Simulation summary

Calculations on Mg2SeS (No. 156) (1 + 1 superlattice) with HSE06 hybrid DFT yield a theoretical band gap of 3.89 eV.
With PBEsol+DMFT, we obtain for NbWC (No. 129) a largest long-lived d-shell local moment in the paramagnetic state of 0.052 μB, a maximum instantaneous local moment of a d shell of 1.667 μB and a quasiparticle mass renormalisation of 1.033.
With EV93, we obtain for In2AlGaS6 (No. 1) a m_e* of 0.33 m₀.
Calculations on Al2TeSe4 (No. 87) with DFT (PBEsol) (remark: without LO-TO splitting) yield a top zone-centre optical mode of 403 cm⁻¹.
With r2SCAN meta-GGA, we obtain for VMn2 (No. 12) (remark: doubtful) a crystal density of 6.318 g/cm3, an average nearest-neighbour interatomic distance of 2.553 Å, an a of 9.100 Å, a unit-cell edge length b of 4.254 Å, a c lattice constant of 5.249 Å and a lattice angle β of the conventional cell of 123.7 degrees.
Calculations on Ba3Cd3SbAs2H3 (No. 146) (on the lattice of Ba3Mg3SbAs2H3) with r2SCAN+SOC yield a theoretical minimum direct band gap of 1.365 eV.
With PBEsol on HSE06 bands + spin-orbit coupling, we obtain for GaAlN2 (Pmn21) (-1.5% biaxial strain in the (001) plane) an orientation-averaged electron mobility at 300 K of 890.7 cm2/V·s, a mean μ_e in the strained plane at 300 K of 942.4 cm2/V·s, an out-of-plane electron mobility at 300 K under in-plane strain of 787.3 cm2/V·s, a hole mobility μ_h at 300 K (averaged over directions) of 73.53 cm2/V·s, an average hole mobility in the strained plane at 300 K of 92.69 cm2/V·s and an out-of-plane hole mobility at 300 K (normal to the strain plane) of 35.21 cm2/V·s. As measured, Al0.5Ga0.5N (alloy, P63mc) has an electron mobility of 33.6 cm²/(V s) (film, doped, 1.4e+18 carriers per cm³, 295 K, Hall mobility, van der Pauw Hall effect). As measured, Al0.5Ga0.5N (alloy, wurtzite, P63mc) has a hole mobility of 2.7 cm²/(V s) (film, 2.2e+17 carriers per cm³, p-type, Mg-doped, on AlN/sapphire template).
With SevenNet-l3i5 (machine-learned potential), we obtain for HfZr3N2 (No. 38) a G_Hill of 54.64 GPa, a Young's modulus E in the Hill approximation of 147.9 GPa, a ν (Hill average) of 0.353, a longitudinal wave velocity of the polycrystalline aggregate of 5.414 km s⁻¹, a shear sound speed (polycrystalline) of 2.579 km s⁻¹ and a Debye temperature Θ_D from the average sound velocity of 341.5 K.